DFT results

## monoclinic Cs4V2S5 in Cm, no. 8
PBEsol results
unit-cell parameter a: 11.85 Å
lattice constant b: 7.844 Å
cell length c: 9.441 Å
ρ_calc: 3.013 g cm⁻³
average distance from each atom to its closest neighbor: 2.626 Å
lattice angle β of the conventional cell: 94.19 deg

## rhombohedral Al2PBi in R3m, no. 160, ε_biax = -0.75% in the (11-20) plane
PBE results
unit-cell parameter a: 4.180 Å
cell length c: 20.62 Å
ρ_calc: 4.662 g cm⁻³
average distance from each atom to its closest neighbor: 2.478 Å
minimum distance from P to its nearest neighbors: 2.378 Å
largest P–ligand distance in the first coordination shell: 2.511 Å

## monoclinic Pt2CoNi2Al5 in C2/m, no. 12
PBEsol results
unit-cell parameter a: 12.70 Å
lattice constant b: 4.108 Å
cell length c: 5.121 Å
ρ_calc: 9.135 g cm⁻³
average distance from each atom to its closest neighbor: 2.479 Å
lattice angle β of the conventional cell: 107.3 deg

## orthorhombic NbW2Si6 in C222, no. 21, [100] axis strained uniaxially by +2%
PBEsol results
unit-cell parameter a: 4.764 Å
lattice constant b: 8.016 Å
cell length c: 6.507 Å
ρ_calc: 8.409 g cm⁻³
average distance from each atom to its closest neighbor: 2.538 Å
minimum distance from Si to its nearest neighbors: 2.522 Å

## LiCr3O8 in Pnnm, +2% uniaxial strain along [001]
r2SCAN results
remark: not the ground state
unit-cell parameter a: 6.172 Å
lattice constant b: 8.152 Å
cell length c: 5.556 Å
ρ_calc: 3.456 g cm⁻³
average distance from each atom to its closest neighbor: 1.691 Å
minimum distance from Cr to its nearest neighbors: 1.572 Å

## Sb2Se2Te in R3m, -1.5% biaxial strain in the (0001) plane
PBE+D3(BJ) results
unit-cell parameter a: 4.045 Å
cell length c: 29.06 Å
ρ_calc: 6.399 g cm⁻³
average distance from each atom to its closest neighbor: 2.895 Å
minimum distance from Sb to its nearest neighbors: 2.808 Å
largest Sb–ligand distance in the first coordination shell: 2.994 Å
measured: unstrained Sb2Se2Te (R3m): a = 4.112, c = 29.495 Å (diffraction)

## trigonal GeSi3O8 in P312, no. 149
r2SCAN results
unit-cell parameter a: 5.053 Å
cell length c: 17.44 Å
ρ_calc: 2.453 g cm⁻³
average distance from each atom to its closest neighbor: 1.618 Å

## tetragonal ZrSnS4 in P-4m2, no. 115
PBE results
unit-cell parameter a: 4.392 Å
cell length c: 6.848 Å
ρ_calc: 4.251 g cm⁻³
average distance from each atom to its closest neighbor: 2.527 Å

## orthorhombic TiMo in Cmmm, no. 65, ε_biax = -0.5% in the (001) plane
PBE results
unit-cell parameter a: 3.162 Å
lattice constant b: 4.644 Å
cell length c: 4.323 Å
ρ_calc: 7.524 g cm⁻³
average distance from each atom to its closest neighbor: 2.678 Å
minimum distance from Ti to its nearest neighbors: 2.678 Å

## monoclinic Cd2Zn2Se3Te in Cm, no. 8, ε_biax = -3% in the (001) plane
r2SCAN results
unit-cell parameter a: 15.17 Å
lattice constant b: 4.099 Å
cell length c: 7.494 Å
ρ_calc: 5.681 g cm⁻³
average distance from each atom to its closest neighbor: 2.526 Å
minimum distance from Zn to its nearest neighbors: 2.459 Å

## rhombohedral CaCo4O8 in R-3m, no. 166
PBEsol results
unit-cell parameter a: 5.580 Å
cell length c: 16.19 Å
ρ_calc: 4.607 g cm⁻³
average distance from each atom to its closest neighbor: 1.907 Å
minimum distance from O to its nearest neighbors: 1.856 Å
largest O–ligand distance in the first coordination shell: 1.881 Å

## orthorhombic WMo3Te8 in Imm2, no. 44
rev-vdW-DF2 results
unit-cell parameter a: 3.535 Å
lattice constant b: 28.14 Å
cell length c: 6.123 Å
ρ_calc: 8.139 g cm⁻³
average distance from each atom to its closest neighbor: 2.732 Å
minimum distance from Te to its nearest neighbors: 2.731 Å

## rhombohedral TlAlSSe in R3m, no. 160, ε_biax = +2.25% in the (0001) plane
PBEsol results
unit-cell parameter a: 3.737 Å
cell length c: 22.24 Å
ρ_calc: 6.340 g cm⁻³
average distance from each atom to its closest neighbor: 2.689 Å
minimum distance from Se to its nearest neighbors: 2.580 Å
largest Se–ligand distance in the first coordination shell: 2.580 Å

## monoclinic Hf5NbN6 in C2/m, no. 12, ε_biax = +1.5% in the (001) plane
PBE results
unit-cell parameter a: 14.14 Å
lattice constant b: 3.243 Å
cell length c: 6.333 Å
ρ_calc: 12.59 g cm⁻³
average distance from each atom to its closest neighbor: 2.248 Å
minimum distance from Nb to its nearest neighbors: 2.295 Å

## orthorhombic BaFe2S3 in Cmcm, no. 63
PBEsol results
unit-cell parameter a: 8.590 Å
lattice constant b: 10.38 Å
cell length c: 5.107 Å
ρ_calc: 5.037 g cm⁻³
average distance from each atom to its closest neighbor: 2.312 Å
minimum distance from Ba to its nearest neighbors: 3.193 Å
measured: a = 8.787, b = 11.225, c = 5.288 Å (orthorhombic ladder structure, 295 K, neutron powder diffraction, on the paper's own axes)

## SnSi3Ge4 in P3m1
PBE results
unit-cell parameter a: 4.052 Å
cell length c: 13.38 Å
ρ_calc: 4.309 g cm⁻³
average distance from each atom to its closest neighbor: 2.450 Å

## trigonal barium zincate in P3121, no. 152, ε_biax = +0.75% in the (0001) plane
PBE results
unit-cell parameter a: 6.014 Å
cell length c: 6.775 Å
ρ_calc: 5.509 g cm⁻³
average distance from each atom to its closest neighbor: 2.143 Å
minimum distance from Zn to its nearest neighbors: 1.957 Å
largest Zn–ligand distance in the first coordination shell: 2.067 Å
measured: unstrained BaZnO2 (hexagonal, distorted low-quartz type, P3121): a = 5.927 Å

## rhombohedral In2GaAlSe6 in R3, no. 146, [0001] axis strained uniaxially by +2.25%
PBEsol results
unit-cell parameter a: 6.617 Å
cell length c: 18.46 Å
ρ_calc: 5.695 g cm⁻³
average distance from each atom to its closest neighbor: 2.579 Å
minimum distance from Ga to its nearest neighbors: 2.564 Å
largest Ga–ligand distance in the first coordination shell: 2.629 Å

## rhombohedral CuGaTi2O6 in R3, no. 146
PBE results
unit-cell parameter a: 5.112 Å
cell length c: 13.89 Å
ρ_calc: 5.150 g cm⁻³
average distance from each atom to its closest neighbor: 1.918 Å
minimum distance from Ga to its nearest neighbors: 1.971 Å
largest Ga–ligand distance in the first coordination shell: 2.103 Å

## hexagonal HfZrMo2N4 in P-6m2, no. 187
PBE results
unit-cell parameter a: 2.964 Å
cell length c: 23.40 Å
ρ_calc: 9.654 g cm⁻³
average distance from each atom to its closest neighbor: 2.210 Å
minimum distance from Hf to its nearest neighbors: 2.317 Å
largest Hf–ligand distance in the first coordination shell: 2.317 Å

## monoclinic MnFe2Co in P2/m, no. 10, ε_biax = -2% in the (001) plane
PBE results
unit-cell parameter a: 2.410 Å
lattice constant b: 3.921 Å
cell length c: 4.783 Å
ρ_calc: 8.427 g cm⁻³
average distance from each atom to its closest neighbor: 2.410 Å
minimum distance from Fe to its nearest neighbors: 2.410 Å

## hexagonal Na3FeAl9Si5 in P-62m, no. 189
PBE results
unit-cell parameter a: 6.714 Å
cell length c: 8.111 Å

## tetragonal BaPbSr2Hf4O12 in I4/mmm, no. 139
PBE results
unit-cell parameter a: 5.894 Å
cell length c: 16.68 Å
ρ_calc: 8.174 g cm⁻³
average distance from each atom to its closest neighbor: 2.246 Å
minimum distance from Hf to its nearest neighbors: 2.065 Å
largest Hf–ligand distance in the first coordination shell: 2.104 Å

## monoclinic Mg2CdZnO4 in Pm, no. 6, ε_biax = -1.6% in the (001) plane
PBE results
unit-cell parameter a: 5.304 Å
lattice constant b: 3.307 Å
cell length c: 5.990 Å
ρ_calc: 4.590 g cm⁻³
average distance from each atom to its closest neighbor: 2.003 Å
minimum distance from Zn to its nearest neighbors: 1.984 Å